Sn3GeO8 [C2/m, #12], [010] axis strained by -2.4%, remaining dimensions unchanged / PBE0@PBE / computed minimum vertical band gap 3.805 eV
Sb3As5O12 [P1, #1] / HSE06@PBE / computed minimum vertical band gap 4.484 eV
NaNbN2 [R-3m], -1% uniaxial strain along [1-100] / PBE0@PBE / computed minimum vertical band gap 3.113 eV
BaS (barium sulphide) [P63/mmc, #194], uniaxial strain ε = +0.8% along [1-100] / HSE06@PBE / computed minimum vertical band gap 3.349 eV; vs expt.: unstrained BaS (NaCl type, Fm-3m): smallest direct gap = 3.94 eV (single crystal, 2 K, direct gap at X point)
NaCuTiN2 [P-4m2, #115] / GW (G0W0 from LDA) / computed minimum vertical band gap 2.170 eV
MgHgS2 [R3m], -0.8% uniaxial strain along [11-20] / HSE06@PBE / computed minimum vertical band gap 1.761 eV
Y2ScInN4 [R-3m, #166], under biaxial strain of +3% in the (10-10) plane / GGA-PBE / computed minimum vertical band gap 1.406 eV
Rb2PbCdBr6 [P4/mmm, #123], at p = 1.5 GPa / HSE06 hybrid DFT / computed minimum vertical band gap 2.523 eV
GeSc2Se2Te2 [I-4m2, #119], under biaxial strain of +1.6% in the (001) plane / GGA-PBEsol / computed minimum vertical band gap 0.274 eV
anatase TiO2 [I41/amd], +1.2% biaxial strain in the (001) plane / PBE0 / computed minimum vertical band gap 4.579 eV; vs expt.: unstrained TiO2 (anatase, I41/amd): smallest direct gap = 3.5 eV
6H-silicon carbide, under biaxial strain of +0.5% in the (0001) plane / GW (G0W0 from PBE) / computed minimum vertical band gap 4.053 eV; vs expt.: unstrained SiC (cubic, F-43m): smallest direct gap = 6.0 eV (300 K)
cubic caesium cadmium bromide / PBEsol+D3 / computed minimum vertical band gap 1.174 eV; vs expt.: CsCdBr3 (P63/mmc): optical gap = 4.1 eV (experimental value quoted from earlier work)
zincblende SiGe [F-43m, #216], under biaxial strain of +1.5% in the (001) plane / GGA-PBEsol / computed minimum vertical band gap 1.324 eV
BaSrPbSnO6 [I-4] / HSE06@PBE / computed minimum vertical band gap 1.342 eV
wurtzite zinc sulphide [P63mc, #186], uniaxial strain ε = -1.5% along [1-100] / HSE06@PBE / computed minimum vertical band gap 3.178 eV; vs expt.: unstrained ZnS (2H, P63mc): band gap = 3.91 eV (2 K, gap at Gamma)
Mg2CdZn2O5 [Imm2, #44] / HSEsol / computed minimum vertical band gap 2.357 eV
AgBr (silver(I) bromide) [Fm-3m, #225], in the AgCl lattice / GGA-PBE / computed minimum vertical band gap 2.872 eV; vs expt.: unstrained AgBr (phase not stated): smallest direct gap = 4.44 eV (4.2 K, exciton peak plus binding energy, optical absorption)
SiO2 (silicon dioxide) [Imma, #74] / HSE06@PBE / computed minimum vertical band gap 7.153 eV; vs expt.: SiO2 (P42/mnm): optical gap = 8.75 eV (single crystal, 290 K, optical absorption threshold)
CaMg2Bi2 [P-3m1, #164] / r2SCAN meta-GGA / computed minimum vertical band gap 1.166 eV
BaZnOS (barium zinc oxysulfide) [Cmcm, #63], [100] axis strained by -3%, remaining dimensions unchanged / PBEsol+U / computed minimum vertical band gap 2.672 eV
Pt3Ta2Se8 [Pbam, #55], under biaxial strain of -1% in the (001) plane / PBE0@PBE / computed minimum vertical band gap 1.921 eV
MgCdS2 [R3m, #160] / GGA-PBE / computed minimum vertical band gap 1.946 eV
WMo3S8 [Pmm2, #25], under biaxial strain of +1.5% in the (010) plane / HSE06@PBE / computed minimum vertical band gap 1.888 eV
half-Heusler TiPtGe [F-43m, #216], uniaxial strain ε = +2.4% along [001] / GW (G0W0 from PBE) / computed minimum vertical band gap 2.015 eV